DFT results

Calculations on Ga on Pt's site in PtN2 (Pa-3) with the study of a defect (r2SCAN, against HSE06's band edges) yield a defect's formation energy in mid-gap, under the growth that favours it of 0.98 eV. Calculations on GaV₃O₈ (Cm) with HSE yield a magnetic moment of 0.0 μB per atom. With r²SCAN, we obtain for Y₂Si₂O₇ (Fd-3m) a formation energy of -3.4 eV per atom. Calculations on SrCa₃Ni₄(SO₄)₈(10-1) (C2) with r²SCAN yield a surface energy of 0.7 J/m². Calculations on Bi₄Sb₃Te (Pm) with r2SCAN+rVV10 yield a magnetic moment of 0.0 μB per atom. With r²SCAN, we obtain for the neutral Zn vacancy in Lu₂AuZn (Fm-3m) a change of the net moment by a vacancy of 0.00 μB. With RPBE, we obtain for Cu₂InGaO₄(10-10) (P-3m1) an adsorption energy of whole NH3 in RPBE of -0.58 eV. With r2SCAN+rVV10, we obtain for Bi₇ReSb₂₄Se₄₈ (Cm) a density of 6.12 g/cm³, an energy above competing phases of 57 meV/atom, a cohesive energy of 3.05 eV/atom and a states at Fermi level of 0.00 per eV per atom. With r²SCAN, we obtain for NaSr₃NbO₆(11-20) (R-3c) a surface energy of 1.0 J/m². Calculations on CaTa₂O₆ (Pnma) with r²SCAN yield a bulk modulus of 141 GPa. With r²SCAN, we obtain for CaRh₃P₂(11-3) (C2/m) a work function of 4.1 eV. With r²SCAN, we obtain for orthorhombic MgSiN₂(100) (Pna2₁) an ionization energy of 4.9 eV. With HSE, we obtain for the neutral S vacancy in PtS₂ (P-3m1) a change of the net moment by a vacancy of 0.00 μB. With r2SCAN+rVV10, we obtain for PrBi (Fm-3m) a formation energy of -1.2 eV per atom. When PrBi (Fm-3m) is measured, the formation enthalpy is -47.8 kcal/mol, or -1.04 eV/atom (NaCl type). Calculations on HgGa₂O₄(210) (Fd-3m) with r²SCAN (remark: may be polar) yield a surface energy of 1.1 J/m². Calculations on chalcopyrite ZnGeP₂ (I-42d) with HSE06+D3 yield a calculated least direct gap of 1.97 eV, a calculated band gap with spin-orbit coupling of 1.86 eV, a density of 4.28 g/cm³ and an energy above competing phases of -50 meV/atom. Measurements on it find a smallest direct gap of 2.34 eV (chalcopyrite, 298 K, at Gamma), a band gap of 2.0 eV (single crystal, absorption edge and electroreflectance) and a density of 4.17 g/cm³ (chalcopyrite).